Simulation summary

Within PBE0@PBE, a Rb substitutional on K in parascandolaite (KMgF₃) (1 out of 7) is found to have a computed largest spacing between adjacent energy levels near the Fermi level of 10.44 eV and a computed HOMO-LUMO energy gap ΔE_HL of 10.44 eV.
Within DFT-PBEsol, a Cu substitutional on Zn in tetragonal ZnF₂ (1 out of 8) is found to have a computed largest spacing between adjacent energy levels near the Fermi level of 1.697 eV and a computed HOMO-LUMO energy gap ΔE_HL of 0.161 eV. As measured, undoped ZnF2 (P42/mnm) has a band gap of 7.0 eV.
Within hybrid DFT (HSE06), tetragonal Al₄SbAs₃ (P-42m) (ε_biaxial = +1.5%, strain plane (001)) is found to have a computed largest spacing between adjacent energy levels near the Fermi level of 1.299 eV and a computed HOMO-LUMO energy gap ΔE_HL of 1.299 eV.
Within PBE+D3(BJ), a Te substitutional on As (next to 3 Al and 1 Ga) in trigonal Ga₂AlAs₃ (P3m1) (1 out of 12) is found to have a computed largest spacing between adjacent energy levels near the Fermi level of 0.513 eV and a computed HOMO-LUMO energy gap ΔE_HL of 0.000 eV.
Within r²SCANh, monoclinic Ge₅SiN₈ (Pm) is found to have a computed largest spacing between adjacent energy levels near the Fermi level of 3.914 eV and a computed HOMO-LUMO energy gap ΔE_HL of 3.914 eV.
Within HSEsol, a neutral missing Al atom (3-fold site) in monoclinic La₃Al₃N₂O₆ (Cm) (28-atom host supercell) is found to have a computed largest spacing between adjacent energy levels near the Fermi level of 2.458 eV, a computed HOMO-LUMO energy gap ΔE_HL of 1.133 eV, a M_tot per cell of 1 μ_B and a largest on-site spin moment of 0.332 μ_B.
A neutral Al interstitial in monoclinic YGa₄AlN₆ (Cm) (36-atom host supercell) was studied in DFT (r2SCAN), where its computed largest spacing between adjacent energy levels near the Fermi level equals 1.358 eV and its computed HOMO-LUMO energy gap ΔE_HL equals 0.000 eV.
tetragonal Li₂ScInO₄ (I-4m2) was studied in HSE03, where its computed largest spacing between adjacent energy levels near the Fermi level equals 4.299 eV and its computed HOMO-LUMO energy gap ΔE_HL equals 4.299 eV.
Within DFT (LDA), O substituting for N (site 2 of 2) in orthorhombic MgGeN2 (Pna21) (1 in 16) is found to have a computed largest spacing between adjacent energy levels near the Fermi level of 2.649 eV and a computed HOMO-LUMO energy gap ΔE_HL of 0.000 eV. Measurements on MgGeN2 (Pna21) find a band gap of 4.28 eV (film, optical transmittance).
Within r²SCAN+D3(BJ), P substituting for S in demicheleite-(Cl) (BiSCl) (Pnma) (25% P) is found to have a computed largest spacing between adjacent energy levels near the Fermi level of 1.508 eV and a computed HOMO-LUMO energy gap ΔE_HL of 0.000 eV. Experiment gives undoped BiSCl (SbSI type, Pnma) a band gap of 1.89 eV.
A C substitutional on N in w-BN (1 out of 24) was studied in revPBE, where its computed largest spacing between adjacent energy levels near the Fermi level equals 5.010 eV and its computed HOMO-LUMO energy gap ΔE_HL equals 0.000 eV. Experimentally, undoped BN (phase not stated) has a band gap of 6.4 eV (300 K, indirect).
A neutral H interstitial defect in calcite-type FeBO₃ (R-3c) (40-atom host supercell) was studied in revPBE, where its computed largest spacing between adjacent energy levels near the Fermi level equals 0.865 eV and its computed HOMO-LUMO energy gap ΔE_HL equals 0.000 eV.
Within PBE0, neutral Zr on the Hf site in tetragonal Hf₂ZrTiO₈ (I-42m) (24-atom host supercell) is found to have a computed largest spacing between adjacent energy levels near the Fermi level of 5.784 eV and a computed HOMO-LUMO energy gap ΔE_HL of 5.784 eV.
Within PBE+D3, a neutral missing Al atom in rhombohedral BiAlO₃ (40-atom host supercell) (remark: doubtful: the moment doesn't fit the electron count, so bands are partly filled on this k-mesh) is found to have a computed largest spacing between adjacent energy levels near the Fermi level of 2.657 eV and a computed HOMO-LUMO energy gap ΔE_HL of 0.000 eV.
Within DFT (LDA), Pb4S2SeTe (R3m) is found to have a computed largest spacing between adjacent energy levels near the Fermi level of 0.511 eV and a computed HOMO-LUMO energy gap ΔE_HL of 0.511 eV.
Pd substituting for Ag (site 1 of 4) in Ag2BiO3 (Pc) (1 in 8) was studied in revPBE, where its computed largest spacing between adjacent energy levels near the Fermi level equals 0.782 eV and its computed HOMO-LUMO energy gap ΔE_HL equals 0.000 eV. Experiment gives undoped Ag2BiO3 (orthorhombic Pnn2) a band gap of 1.25 eV (ceramic, spectroscopic ellipsometry).
Within HSE06+D3(BJ), an Al substitutional on Ge (site 2 of 3) in monoclinic Ge₃Si₃N₈ (Pm) (1 out of 6) (remark: doubtful: the k-mesh, or the interpolation on it, may be too coarse) is found to have a computed largest spacing between adjacent energy levels near the Fermi level of 3.832 eV, a M_tot per cell of 1 μ_B and a largest on-site spin moment of 0.205 μ_B.
Within optB88-vdW, an In substitutional on Hf in 1T-HfS₂ (P-3m1) (1 out of 9) is found to have a computed largest spacing between adjacent energy levels near the Fermi level of 0.879 eV and a computed HOMO-LUMO energy gap ΔE_HL of 0.000 eV. In the lab, undoped HfS2 (1T, CdI2-type, P-3m1) shows a band gap of 1.99 eV (300 K, optical absorption).
Mg6SeTe5 (P3m1) was studied in WC, where its computed largest spacing between adjacent energy levels near the Fermi level equals 1.988 eV and its computed HOMO-LUMO energy gap ΔE_HL equals 1.988 eV.
A neutral missing In atom in hexagonal InGaTe₂ (P-6m2) (32-atom host supercell) was studied in PBE+D3(BJ), where its computed largest spacing between adjacent energy levels near the Fermi level equals 0.278 eV and its computed HOMO-LUMO energy gap ΔE_HL equals 0.000 eV.
Within AM05, a Pb substitutional on Al (site 3 of 3) in tetragonal GaAl₇As₈ (P-4m2) (1 out of 14) is found to have a computed largest spacing between adjacent energy levels near the Fermi level of 0.827 eV and a computed HOMO-LUMO energy gap ΔE_HL of 0.000 eV.
Within BLYP, alpha-KHF₂ (I4/mcm) is found to have a computed largest spacing between adjacent energy levels near the Fermi level of 6.783 eV and a computed HOMO-LUMO energy gap ΔE_HL of 6.783 eV.
A Ca substitutional on Ba in tetragonal BaO₂ (I4/mmm) (1 out of 8) was studied in vdW-DF2, where its computed largest spacing between adjacent energy levels near the Fermi level equals 2.860 eV and its computed HOMO-LUMO energy gap ΔE_HL equals 2.860 eV.
Within DFT (LDA), a Nb substitutional on Ti in tetragonal TiNF (I4₁md) (1 out of 10) is found to have a computed largest spacing between adjacent energy levels near the Fermi level of 1.582 eV and a computed HOMO-LUMO energy gap ΔE_HL of 0.000 eV.